DFT results

VTi2Si2C5 [P3m1], on the lattice of NbTi2Si2C5 by SOGGA11 → density of states N(E) averaged over approximately E_F ± 0.2 eV 0.541 states/eV per atom, spin polarisation near the Fermi level 14.27 %, highest spin moment of any atom 0.232 μB
Na2LiCa6N3S3 [C2/m] by r2SCAN → electron effective mass m* 0.49 m_0
chalcopyrite CdSnAs2, -1.5% biaxial strain in the (110) plane by r2SCAN (remark: doubtful: the gap is so narrow that the bands may be crossed or inverted) → calculated VBM–CBM gap 0.06 eV; vs lab value: unstrained CdSnAs2 (chalcopyrite, I-42d): band gap 0.26 eV (0 K)
Zr-Cu-Sn compound ZrCu2Sn [P6_3/mmc], -3.6% biaxial strain in the (0001) plane by SOGGA → V/N 15.7 Å3/atom
La-Pt-Au compound LaPtAu2 [C2/c] by rMS-RPBEl → density of states N(E) averaged over approximately E_F ± 0.2 eV 0.437 states/eV per atom
Sr2Ta2O7 [Cmc21], +1.5% uniaxial strain along [010], other dimensions held by PBEsol → calculated min. direct gap 2.853 eV; vs lab value: unstrained Sr2Ta2O7 (Cmcm): band gap 4.6 eV
LiCaBN2 [I-4m2] by PET-OMAD-S (machine-learned potential) → V/N 15.9 Å3/atom
Sc2TiCu [P4/mmm], -0.5% uniaxial strain along [001] by LDA → density of states N(E) averaged over approximately E_F ± 0.2 eV 1.178 states/eV per atom, mean carrier speed at the Fermi energy 2.400 10⁵ m/s
manganese platinum selenide MnPt2Se6 [C2/m], spins ferromagnetic by r²SCAN+rVV10 → magnetization M 0.33 μB/atom
Cd-Y compound Cd2Y3 [P4/mmm], at 6 GPa by PET-OMAD-S (machine-learned potential) → V/N 23.9 Å3/atom
radium chromium sulfide RaCrS2 [P4/nmm], +4.5% biaxial strain in the (001) plane, other dimensions held by LDA → density of states N(E) averaged over approximately E_F ± 0.2 eV 0.208 states/eV per atom, spin polarisation near the Fermi level 78.12 %, highest spin moment of any atom 3.251 μB, magnetocrystalline anisotropy energy (positive for an easy axis) 0.107 meV atom⁻¹, magnetocrystalline anisotropy energy density (positive for an easy axis) 0.680 MJ/m³, M_orb for the most magnetic atomic species -0.022 μB
In4AlP3SbAs [Cm], P1 order with 67% unlike pairs by PBEsol → calculated VBM–CBM gap 0.25 eV
Ti6CO2 [P-31m] by PBEsol → bulk elastic modulus 200 GPa
La-Cu-Bi compound La3Cu3Bi4 [I-43d], -1% uniaxial strain along [110] by r2SCAN → V/N 25.5 Å3/atom
C22H18N2O2S4 [P2_1/c], at 2 GPa by DSH → calculated min. direct gap 2.893 eV
rubidium lanthanum indium oxide Rb2LaInO4 [P2/m] by mBEEF → electron effective mass m* 0.37 m_0
neptunium sulfide NpS [Pm-3m] by PBEsol+SOC → magnetization M 2.05 μB/atom
rubidium mercury scandium telluride RbHg2ScTe4 [I222] by GLLB-SC → electron effective mass m* 0.57 m_0
Pt-Sn compound Pt8Sn [I4/mmm] by r2SCAN → heat of formation -0.17 eV atom⁻¹
orthorhombic HgO by r²SCAN+rVV10 → calculated min. direct gap 1.769 eV
tantalum hafnium oxide Ta3HfO8 [I4/mmm] by HSE06 (remark: doubtful: the cell's symmetry or starting geometry may have kept it from a lower structure) → density of states N(E) averaged over approximately E_F ± 0.4 eV 0.586 states/eV per atom
Pd-Ni-Cu-In compound PdNi2CuIn2 [Cmmm] by vdW-DF-C09 (remark: doubtful: it includes the strain energy of another functional's geometry) → heat of formation 0.07 eV atom⁻¹
Ga4Al3P2As5 [Imm2] by r2SCAN → V/N 22.1 Å3/atom
Sn5Ge3O8 [P4mm], P4mm order with 33% unlike pairs by LDA (remark: doubtful: it includes the strain energy of another functional's geometry) → heat of formation -1.44 eV atom⁻¹